Simulation summary

Cs2TaOBr5 (space group I4mm), at 3 GPa by HSE06 hybrid DFT -> volume per atom 30.0 A^3/atom
AlCaPt2Si (space group P4/nmm, tetragonal) by AM05 -> volume per atom 17.6 A^3/atom
W4Ru2CoCu (space group Amm2) by PET-OMat-S (machine-learned potential) -> volume per atom 14.4 A^3/atom
AgAlO2 (space group P63/mmc, hexagonal), biaxial ε∥ = +2.4%, (11-20) plane by PET-OMAD-S (machine-learned potential) -> volume per atom 11.4 A^3/atom; vs observed: unstrained AgAlO2 (P63/mmc): volume = 11.09 Å³/atom (diffraction)